{"formula": "Mn6AlSi (001)", "sg": "P4/mmm, #123", "xc": "r2SCAN", "surface energy [J/m2]": 2.06}
{"formula": "Hf4PdGe4", "sg": "Pnma", "xc": "r2SCAN", "density [g/cm³]": 11.47, "energy above competing phases [meV/atom]": 42, "cohesive energy [eV/atom]": 5.71, "states at Fermi level [per eV per atom]": 0.31}
{"formula": "Rb2Ba2Ni3O9", "sg": "P-6m2", "xc": "r2SCAN+U", "shear modulus [GPa]": 16, "Young's modulus [GPa]": 42}
{"formula": "GaAl3Ge4As4O24", "sg": "P-3, #147", "xc": "r2SCAN+rVV10", "net moment [μB/atom]": 0.00}
{"formula": "Sr23SiO24", "sg": "Amm2, #38", "xc": "G0W0 with spin-orbit coupling", "calculated band gap [eV]": 3.67}
{"formula": "Mo3NiPt2", "sg": "Pmma, #51", "xc": "PBEsol, Reuss's bound at 300 K", "Reuss bulk modulus at 300 K by PBEsol [GPa]": 281.0}
{"formula": "TaNb3O6", "sg": "R-3, #148", "xc": "r2SCAN", "shear modulus [GPa]": 74, "Young's modulus [GPa]": 193}
{"formula": "CuAlO2", "sg": "I-4m2", "measured": "CuAlO2 (R-3m): bulk modulus = 200 GPa (high-pressure X-ray diffraction)", "xc": "r2SCAN", "bulk modulus [GPa]": 133}
{"formula": "iridium monosilicide (IrSi)", "sg": "P21/c, #14", "xc": "HSE06", "calculated band gap [eV]": 0.00}
{"formula": "Cs2Mg3O4", "sg": "Ibam", "case": "(001) surface", "xc": "HSE06, as a correction to r2SCAN", "ionisation energy by HSE06 at the most stable face [eV]": 2.79, "electron affinity by HSE06 [eV]": -2.01}
{"formula": "K2CdO2", "sg": "Pbcn", "xc": "r2SCAN+rVV10", "net moment [μB/atom]": 0.00}
{"formula": "MgZn2-type HfAl2 (21-30)", "xc": "r2SCAN", "surface energy [J/m2]": 1.85}
{"formula": "Ta2S3 (0001)", "sg": "P63/mmc, #194", "xc": "r2SCAN", "surface energy [J/m2]": 0.04}
{"formula": "Ti12Co14Al33", "sg": "R-3m, #166", "case": "H_{i}", "xc": "r2SCAN", "binding energy of one added H atom [eV]": 1.13, "volume that one added H atom takes up [Å³]": -0.4, "change of the cell's net moment with one H atom added [μB]": -3.4}
{"formula": "PbCdTeO6", "sg": "P312, #149", "xc": "r2SCAN", "volume [Å³/atom]": 13.5}
{"formula": "YWC2", "sg": "Pnma", "xc": "r2SCAN", "net moment [μB/atom]": 0.00}
{"formula": "CsLaTe4 (111)", "sg": "P4/nbm, #125", "xc": "r2SCAN", "surface energy [J/m2]": 0.32}
{"formula": "KNbTe2", "sg": "P63/mmc, #194", "xc": "r2SCANh", "volume [Å³/atom]": 28.1}
{"formula": "BaTi2Al20", "sg": "Fd-3m, #227", "xc": "r2SCAN", "net moment [μB/atom]": 0.00}
{"formula": "ZrO", "sg": "Pm-3m", "xc": "r2SCAN", "net moment [μB/atom]": 0.00}
{"formula": "Cd2SnGeN4", "sg": "Pc, #7", "xc": "HSE06", "calculated least direct gap [eV]": 1.48, "calculated band gap with spin-orbit coupling [eV]": 1.48}
{"formula": "In32BiP31", "sg": "P-43m, #215", "xc": "r2SCAN+rVV10", "density [g/cm³]": 4.87, "energy above competing phases [meV/atom]": 8, "cohesive energy [eV/atom]": 3.42}
{"formula": "YPt2B", "sg": "P6222, #180", "case": "slab: large", "xc": "r2SCAN", "remark": "+1.96 eV and +2.33 eV on other faces", "adsorption energy of C by r2SCAN [eV]": 1.86}
{"formula": "Lu2Os", "sg": "I4/mmm", "xc": "r2SCAN", "net moment [μB/atom]": 0.00}
{"formula": "KCa2Zn2C6Cl", "sg": "P3m1, #156", "xc": "r2SCAN+rVV10", "density [g/cm³]": 2.96, "energy above competing phases [meV/atom]": 53, "cohesive energy [eV/atom]": 5.17, "states at Fermi level [per eV per atom]": 0.32}
{"formula": "beryllium sulfide (BeS)", "sg": "Cc, #9", "xc": "r2SCAN", "shear modulus [GPa]": 55}
{"formula": "NaPb12WS14 (2-1-13)", "sg": "R-3, #148", "xc": "r2SCAN+rVV10", "surface energy [J/m2]": 0.44}
{"formula": "CsY3In2Se6", "sg": "P-1", "xc": "r2SCAN+rVV10", "energy above competing phases [meV/atom]": 35}
{"formula": "BiAl(BO3)2", "sg": "P-31c, #163", "xc": "r2SCAN", "density [g/cm³]": 5.74, "energy above competing phases [meV/atom]": 11, "cohesive energy [eV/atom]": 6.00}
{"formula": "LaCeO2", "sg": "P-6m2", "case": "compare: mixture", "xc": "RPBE against the same mixture relaxed again", "energy in RPBE above the mixture of its competing phases [meV per atom]": 113}
{"formula": "GaAl31Sb38", "sg": "R3, #146", "xc": "HSE06", "calculated least direct gap [eV]": 1.19, "calculated band gap with spin-orbit coupling [eV]": 0.97}
{"formula": "ZnSiS3", "sg": "C2/m, #12", "xc": "r2SCAN+U, scaled to measurement", "energy of Mn²⁺'s emission from r2SCAN+U [eV]": 1.91}